Simulation summary

According to HSE06@PBE, InAlSb2 (R3m) (+0.75% biaxial strain in the (0001) plane) has a calculated bandgap of 1.02 eV.
According to r2SCAN meta-GGA, Ti4S5Se3 (P3m1) (P3m1 order with 10% unlike pairs) (remark: doubtful: it includes the strain energy of another functional's geometry) has an E_form of -1.25 eV atom⁻¹.
At the DFT (PBE) level, Fe1 Ir6 Pd1 (P4/mmm, tetragonal) shows a mean atomic volume of 14.3 A^3/atom.
At the PET-OMAD-S (machine-learned potential) level, W2Mo3 (C2/m) (+1% uniaxial strain along [001]) shows a strain energy of 1.250 meV/atom and a stress along the uniaxial loading direction (positive for tension) of 2.478 GPa.
According to DFT (PBEsol), sodium metaantimonate (NaSbO3) (Pm-3m, cubic) has an E_form of -1.47 eV atom⁻¹.
According to DFT (PBE), C1 Ge1 Si2 (R3m, rhombohedral) has a density of 3.807 g/cm^3, an average nearest-neighbor distance ⟨dNN⟩ of 2.044 Å, a cell parameter a of 3.447 Å and an average Si-site bond length (first coordination sphere) of 2.024 Å.
According to CHGNet 0.3.0 (machine-learned potential), Al1 La2 Ni1 O6 (P4/mmm, tetragonal) has a mean atomic volume of 11.3 A^3/atom.
At the RPBE level, an isolated sheet of molybdenum(IV) sulfide (MoS2) (uniaxially strained by +3% along a shortest lattice vector) shows a lowest zone-center optical phonon frequency (negative if imaginary) of 265.6 1/cm.
At the rev-vdW-DF2 level, Al8 Cu4 Y1 (I4/mmm, tetragonal) shows a density of electronic states g(E) within roughly 0.4 eV on either side of the Fermi level of 0.273 states/eV per atom.
According to DFT (PBEsol), ordered Sn0.5Ge0.5 (Imm2, orthorhombic) has a mean atomic volume of 28.6 A^3/atom.
According to r2SCAN meta-GGA, famatinite Ga0.75Al0.25As has a mean atomic volume of 22.8 A^3/atom.
According to DFT (PBE), ordered AlP0.5As0.5 (Cm, monoclinic) has a lowest zone-center optical phonon frequency (negative if imaginary) of 80.62 1/cm, a mean electronic dielectric constant ε∞ of 8.813 and an orientationally averaged refractive index in the long-wavelength limit of 2.969.
According to PET-OMat-S+D3(BJ) (machine-learned potential), TlGaSeTe (P-6m2) has an E_form of -0.24 eV atom⁻¹.
At the DFT-LDA level, spinel trisilicon tetranitride shows a conduction-band effective mass of 0.38 m_e. In experiments on Si3N4 (amorphous), the electron mass is 0.5 m_e (film, approximate value).
According to HSE06 hybrid DFT, Al4PN3 (P-43m) (remark: doubtful: the step to a band edge, which was taken from another method's bands, may not hold here) has a calculated minimum direct band gap of 0.659 eV.
At the SevenNet-0 (machine-learned potential) level, LaLuAl2O6 (Pmma) (-1.2% biaxial strain in the (010) plane) shows a mean atomic volume of 10.5 A^3/atom.
At the DFT (PBEsol) level, sinoite (disilicon dinitride oxide) ((010)-plane biaxial strain: -2.4%) shows a mean atomic volume of 11.5 A^3/atom. In the lab, unstrained Si2N2O (Cmc21) shows a volume of 11.82 Å³/atom (diffraction).
According to DFT (PBE), HfZrO4 (Pc) (+3% biaxial strain in the (001) plane, other dimensions held) has a strain energy of 29.51 meV/atom and an average in-plane stress (tensile positive) of 12.48 GPa.
According to PET-MAD-S 1.6 (machine-learned potential), Al2 C4 Ta3 Ti3 (P-3m1, trigonal) has a bulk modulus B0 of 160 GPa.
According to DFT (PBEsol), HfZr3Si4Se4 (I4mm) has a mean atomic volume of 18.0 A^3/atom.
According to DFT-LDA, Cd1 O6 Sn1 Zn4 (R3, rhombohedral) has a calculated bandgap of 1.55 eV.
According to DFT (PBEsol), Al1 N3 W2 (Immm, orthorhombic) has a mean atomic volume of 9.4 A^3/atom.
According to DFT (PBEsol), rock-salt scandium monoselenide has a density of electronic states g(E) within roughly 0.2 eV on either side of the Fermi level of 0.587 states/eV per atom and an avg. Fermi velocity vF of 6.723 10⁵ m/s.
According to r2SCAN meta-GGA, BSb (F-43m) has a νH of 0.163, a Vickers hardness HV from an empirical formula of 13.73 GPa, a longitudinal wave speed cL in a polycrystal of 6.106 km/s, a polycrystalline transverse sound velocity of 3.873 km/s and a Debye temperature from elastic constants of 482.5 K.